DFT results

Task: estimate the LDA+SOC result for ordered LaCr$_{2}$Si$_{1.5}$Ge$_{0.5}$C (space group I4mm).
Answer: net magnetic moment μ 0.05 μB/atom

Q: What does HSE06 give for SrMgAg$_{2}$Zn$_{2}$ (space group P-3m1)?
A: The minimum optical phonon frequency ω$_{min}$ at the Γ point (imaginary modes negative) is 61.54 cm⁻¹.

Task: estimate the r2SCAN result for AgGaSe2 (space group P-4m2) (+1.6% uniaxial strain along [110]).
Answer: average transverse strain -0.654 %

Q: What does PBEsol give for Zr2VRe (space group R-3m)?
A: The E$_{form}$ is -0.06 eV/atom.

Task: estimate the r2SCAN result for ordered Ba$_{2}$Si$_{0.5}$Ge$_{0.5}$O$_{4}$ (space group Pmn2$_{1}$) (at 8 GPa).
Answer: volume per atom 15.1 Å³ per atom

Q: What does PBEsol give for Ga3AlSb3As (space group Cm)?
A: The bulk modulus K is 56 GPa.

Task: estimate the HSEsol result for TaVMoRu (space group P4mm).
Answer: volume per atom 14.6 Å³ per atom

Q: What does r2SCAN give for V$_{6}$IrCo (space group Pm-3)?
A: The electron-phonon coupling constant λ is 0.254 and the electron MFP at room temperature is 6.476 nm.

Q: What does SCAN+rVV10 give for ordered In$_{0.5}$Al$_{0.5}$Se (space group P-1) (on the lattice of InAlS2)?
A: The density of states within about 0.2 eV of the Fermi energy is 0.036 states/eV per atom.

Task: estimate the PET-MAD-S 1.6 (machine-learned potential) result for PbTi2O5 (space group Pmmn) (remark: without LO-TO splitting).
Answer: highest Γ-point phonon frequency 859 cm⁻¹

Task: estimate the r2SCAN+SOC result for InCu$_{2}$Sn$_{4}$ (space group R-3m).
Answer: E$_{form}$ 0.07 eV/atom

Task: estimate the r2SCAN result for TaVMn$_{4}$Ga$_{2}$ (space group I4/mmm) (remark: doubtful).
Answer: minimum optical phonon frequency ω$_{min}$ at the Γ point (imaginary modes negative) 79.30 cm⁻¹

Task: estimate the r2SCAN result for Ti$_{4}$GaB$_{2}$S (space group P-6m2).
Answer: crystallographic density D$_{x}$ 4.662 g/cm³, mean nearest-neighbour (NN) spacing 2.331 Å, lattice parameter along the a axis 3.230 Å, cell length c 12.41 Å and mean distance between the boron site and the 6 closest atoms 2.221 Å

Task: estimate the r2SCAN result for Hf2Nb2N3 (space group Imm2).
Answer: volume per atom 12.6 Å³ per atom

Task: estimate the BEEF-vdW result for CaCo$_{2}$Si$_{2}$ (space group I4/mmm) (+3% uniaxial strain along [110]).
Answer: density of states within about 0.2 eV of the Fermi energy 0.544 states/eV per atom, strain energy 8.636 meV/atom and uniaxial normal stress (compression negative) 5.675 GPa

Q: What does SevenNet-l3i5+D3(BJ) (machine-learned potential) give for La$_{3}$YO$_{4}$Br$_{2}$I$_{2}$ (space group I4mm)?
A: The E$_{form}$ is -3.06 eV/atom.

Q: What does HSE06 give for Mg$_{2}$ZnO$_{3}$ (space group P-3m1)?
A: The theoretical lowest direct bandgap is 5.054 eV.

Q: What does r2SCAN give for quaternary Heusler MnCoNiSn (space group F-43m) (-0.5% biaxial strain in the (001) plane)?
A: The minimum optical phonon frequency ω$_{min}$ at the Γ point (imaginary modes negative) is 192.9 cm⁻¹.

Task: estimate the PET-OMat-S (machine-learned potential) result for ordered CdS$_{0.8}$Se$_{0.2}$ (space group Cm).
Answer: polycrystalline shear modulus in the Voigt-Reuss-Hill approximation 17.15 GPa, aggregate Young's modulus Y (VRH) 46.28 GPa, isotropic Poisson ratio (VRH) 0.349, longitudinal wave velocity of the polycrystalline aggregate 3.945 km/s, S-wave velocity of the polycrystalline material 1.899 km/s and Debye temperature Θ$_{D}$ from the average sound velocity 212.2 K

Q: What does r2SCAN+D3(BJ) give for SrLa$_{2}$Te$_{2}$F$_{4}$ (space group I4/mmm)?
A: The average electron effective mass is 0.48 m₀.

Task: estimate the PBEsol+DMFT result for NiSi$_{2}$ (space group I4/mcm) (on the lattice of NiAl2).
Answer: maximum long-time d-shell magnetic moment in the paramagnetic phase 0.031 Bohr magnetons, max. instantaneous d moment 0.990 Bohr magnetons and quasiparticle mass enhancement 1/Z 1.103

Q: What does PBEsol give for MgAg$_{2}$SiTe$_{4}$ (space group I-42m) (-1% biaxial strain in the (100) plane) (remark: without LO-TO splitting)?
A: The highest Γ-point phonon frequency is 347 cm⁻¹.

Task: estimate the PBEsol result for Sc$_{2}$SnSe (space group R-3m).
Answer: elastic modulus C$_{13}$ 76.37 GPa, elastic modulus C$_{33}$ 113.4 GPa, elastic modulus C$_{44}$ 46.59 GPa, isotropic Poisson ratio (VRH) 0.389, longitudinal wave velocity of the polycrystalline aggregate 4.324 km/s and S-wave velocity of the polycrystalline material 1.841 km/s

Task: estimate the HISS+SOC result for MgInCu (space group P4/nmm) (remark: doubtful).
Answer: density of states within about 0.2 eV of the Fermi energy 0.276 states/eV per atom

Task: estimate the PBEsol result for TiTa$_{2}$Ru (space group I4/mmm).
Answer: minimum optical phonon frequency ω$_{min}$ at the Γ point (imaginary modes negative) 118.7 cm⁻¹, 300 K lattice-scattering resistivity in the basal plane 11.83 uOhm cm, phonon-limited electrical resistivity ρ$_{c}$ at room temperature 31.70 uOhm cm, electron-phonon coupling constant λ 0.369 and electron MFP at room temperature 6.927 nm

Q: What does HSE06+D3(BJ) give for BiPTe$_{2}$S (space group P2/m) (remark: doubtful: the gap is so narrow that the bands may be inverted)?
A: The hole effective mass (harmonic mean over directions) is 0.114 m₀.

Q: What does PBEsol give for ZrNi$_{2}$Si$_{2}$ (space group I4/mmm) (-0.75% biaxial strain in the (110) plane)?
A: The volume per atom is 13.3 Å³ per atom.
Measurements on unstrained ZrNi2Si2 (I4/mmm) find a volume of 13.61 Å³/atom (diffraction).

Q: What does r2SCAN give for Cu$_{3}$PTe$_{4}$ (space group P-43m)?
A: The E$_{form}$ is -0.02 eV/atom.

Q: What does HSEsol give for PtPdAgZn (space group Pmmm)?
A: The minimum optical phonon frequency ω$_{min}$ at the Γ point (imaginary modes negative) is 92.32 cm⁻¹.

Task: estimate the r2SCAN result for MgTaCo2 (space group P4/mmm) (+1.6% biaxial strain in the (001) plane, other dimensions held).
Answer: net magnetic moment μ 0.35 μB/atom

Task: estimate the r2SCAN result for YTiO (space group P4/nmm).
Answer: density of states within about 0.2 eV of the Fermi energy 0.881 states/eV per atom

Task: estimate the r2SCAN result for Y$_{2}$TeH$_{4}$ (space group R-3m).
Answer: volume per atom 13.8 Å³ per atom